HSE predicts that IrTaO₄ (space group C2/m, #12) has a computed band gap of 2.83 eV.
vdW-DF3-opt2 predicts that Au₄PtY₅(110) surface (space group P4/mmm, #123) (10.0 Å film) has a computed band gap of 0.00 eV.
GW (G0W0@r2SCAN) gives Al₂GaPSb₂(100) surface (space group Imm2, #44) (4.2 Å film) a computed band gap of 3.01 eV.
GGA-PBEsol gives PtPd₇Co (space group Imm2, #44) a computed band gap of 0.00 eV.
HSE03 gives Zr₈NO₂ (space group P3̄m1, #164) a computed band gap of 0.00 eV.
HSE gives YNi2Zn4 (space group P42/mnm) a computed band gap of 0.00 eV.
r²SCAN gives AgCoY₄(110) surface (space group C2/c, #15) (13.5 Å film) a computed band gap of 0.00 eV.
HSE12s predicts that Ag₄Au₃(010) surface (space group Immm, #71) (10.2 Å film) has a computed band gap of 0.00 eV.
HSE gives ZrTe₂(010) surface (space group C2/m, #12) (3.9 Å film) a computed band gap of 1.02 eV.
evGW0@r2SCAN gives ZrW2O8 (space group C2/m) a computed band gap of 5.16 eV. In experiments on ZrW2O8 (P213), the optical gap is 4.0 eV (at an unstated temperature).
HSE06+D3(BJ) gives ordered MoSe₁.₅Te₀.₅ (space group P1̄, #2) a computed band gap of 0.00 eV. Experimentally, MoSe1.5Te0.5 (alloy, P63/mmc) has an optical gap of 1.42 eV (1 layer, photoluminescence peak).
HISS predicts that GaZnAg (space group I4mm, #107) has a computed band gap of 0.00 eV.
GGA-PBEsol gives Cu5Ge (space group C2/m) a computed band gap of 0.00 eV.
HSE06+D3(BJ) gives the (110) surface of RbKBrI (space group P4/mmm) (3.5 Å film) a computed band gap of 4.94 eV.
HSEsol gives Yb2CoNi3Si4 (space group C222) a computed band gap of 0.00 eV.
HSE predicts that the (11-20) surface of TiMo2RuN4 (space group P-3m1) (4.3 Å film) has a computed band gap of 0.00 eV.
HSE gives TiCaF₆(100) surface (space group C2/m, #12) (12.3 Å film) a computed band gap of 6.83 eV.
r²SCAN predicts that GaZnFe₄(110) surface (space group C2/m, #12) (10.5 Å film) has a computed band gap of 0.00 eV.
r²SCAN predicts that TlHBr₂(100) surface (space group I4/mcm, #140) (14.7 Å film) has a computed band gap of 3.00 eV.
HISS gives Ba₄N₂HBr(112̄0) surface (space group R3̄m, #166) (8.0 Å film) a computed band gap of 1.68 eV.
GGA-PBEsol gives CoGe(001) surface (space group Pnma, #62) (12.1 Å film) a computed band gap of 0.00 eV. Experiment gives bulk CoGe (P213) a band gap of 0 eV (metallic, no gap).
HSE12+SOC predicts that the (11-20) surface of Sc3GeS2 (space group P-3m1) (3.7 Å film) has a computed band gap of 0.00 eV.
HISS gives a (100) film of AlAgZr (about 11 Å thick, with Cu for the outermost Ag) a computed band gap of 0.00 eV.
GGA-PBEsol gives GaFe₅Ti₄(101) surface (space group P4/mmm, #123) (8.6 Å film) a computed band gap of 0.00 eV.